DFT results

r2SCAN+D4 gives the (001) surface of Rb2SbF5 in Cmcm (6.8 Å film) (remark: doubtful: it includes the strain energy of another functional's geometry) a surface energy per unit area of 0.31 J/m^2.

DFT-r2SCAN predicts that rhombohedral Ir₃Pt in R-3m, no. 166 has a computed electronic band gap of 0.00 eV.

HISS gives a (100)-oriented surface of tetragonal AgHg₂AlS₄ in I-42m, no. 121 (t_film = 14.4 Å) (remark: doubtful: it includes the strain energy of another functional's geometry) a surface energy per unit area of 0.40 J/m^2.

DFT (LDA) predicts that a (10-11)-oriented surface of rhombohedral Co₃Ge₂ in R-3m, no. 166 (t_film = 4.2 Å) (remark: doubtful: it includes the strain energy of another functional's geometry) has a surface energy per unit area of 1.85 J/m^2.

DFT-HSE06 predicts that a (110)-oriented surface of tetragonal Hf₃Mn₂Pd in P4/mmm, no. 123 (t_film = 9.0 Å) (remark: doubtful: it includes the strain energy of another functional's geometry) has a surface energy per unit area of 0.81 J/m^2.

r2SCAN-L gives a neutral C monovacancy (site 1 of 6) in trigonal VSiC₂ in P3m1, no. 156 (pure-element reservoirs, 48-atom supercell) (remark: doubtful: it includes the strain energy of another functional's geometry) a formation energy of 1.29 eV.

DFT-HSE06 predicts that Cl substituting for O (next to 2 Mn and 1 Pd) in a sheet of MnPdO4 (1 in 24) (remark: not the ground state; doubtful) has a computed widest DOS gap near the Fermi level EF of 1.551 eV.

DFT-r2SCAN predicts that rhombohedral CaPdAgZn in R3m, no. 160 has a DOS within ~0.2 eV of EF of 0.357 states/eV per atom and an average vF of 8.787 10⁵ m/s.

MACE-MPA-0 (machine-learned potential) predicts that tetragonal YZnSbO in P4/nmm, no. 129 has a VRH shear modulus G of 22.02 GPa, a polycrystalline Young's modulus (Hill) of 60.35 GPa, an elastic constant C11 of 123.5 GPa, an elastic constant C12 of 64.12 GPa, an elastic constant C13 of 56.40 GPa and an elastic constant C33 of 101.7 GPa.

PET-OMat-S (machine-learned potential) gives a neutral Ga-on-As antisite (site 3 of 6) in In6GaPAs6 in P1 (42-atom cell, from the pure elements) a formation energy of 1.67 eV.

DFT-r2SCAN gives monoclinic Ba₂Ir₃RhGa₁₀ in Cm, no. 8 a ΔEf of -0.57 eV/atom.

DFT (LDA) predicts that a (110) surface slab of NbPt₂ (ca. 10 Å thick, outermost niobium exchanged for titanium) has a DOS within ~0.2 eV of EF of 0.560 states/eV per atom.

mBEEF gives rhombohedral potassium hexafluoroiridate(V) in R-3m, no. 166 a computed electronic band gap of 0.35 eV.

DFT-HSE06 predicts that S at the N position (site 3 of 4) in trigonal Ta₃Nb₄C₃N₄ in P3m1, no. 156 (S doping level: 8.33%) has a DOS within ~0.4 eV of EF of 0.312 states/eV per atom.

vdW-DF2 gives a neutral Sn vacancy in Rh6SnSb in Fm-3m (32-atom cell) a DOS within ~0.4 eV of EF of 1.054 states/eV per atom.

DFT-r2SCAN gives a neutral Y monovacancy in trigonal Mg₃Y₃Ir₂Zn in P31m, no. 157 (pure-element reservoirs, 27-atom supercell) a formation energy of 1.85 eV.

DFT-HSE06 gives ilmenite-type LiNbO3 in R-3 a computed widest DOS gap near the Fermi level EF of 5.623 eV and a computed occupied-unoccupied gap of 5.623 eV. Experiment gives LiNbO3 (R3c) an optical gap of 3.85 eV (optical absorption).

DFT-HSE06 predicts that a (0001)-oriented surface of rhombohedral RuPt₂Al₄ in R-3m, no. 166 (t_film = 13.7 Å) has a computed electronic band gap of 0.00 eV.

DFT-HSE06 predicts that triclinic Au₂GeBi₂ in P-1, no. 2 has a DOS within ~0.2 eV of EF of 0.360 states/eV per atom.

DFT-r2SCAN gives a neutral Pd self-interstitial in trigonal Pd₆S in P-31c, no. 163 (periodic cell with 42 atoms) a DOS within ~0.4 eV of EF of 0.613 states/eV per atom.

MS0 predicts that a neutral Ir monovacancy in rhombohedral Mg₄IrRh₃ in R-3m, no. 166 (pure-element reservoirs, 32-atom supercell) (remark: doubtful: it includes the strain energy of another functional's geometry) has a formation energy of 0.69 eV.

DFT-HSE06 predicts that neutral antisite Cu on the In sublattice in orthorhombic Cu₂InAlO₄ in Pmma, no. 51 (periodic cell with 32 atoms) has a computed occupied-unoccupied gap of 0.000 eV, a M_tot per cell of 2 μ_B and a maximum atom-resolved spin moment of 0.791 μ_B.

DFT-r2SCAN gives rhombohedral TlAsTe₂ in R3m, no. 160 a cell parameter a of 4.207 angstrom and a lattice parameter c of 24.45 angstrom.

DFT-HSE06 gives the (101) surface of SrZn2As2 in I4/mmm (11.5 Å film) a computed electronic band gap of 1.35 eV.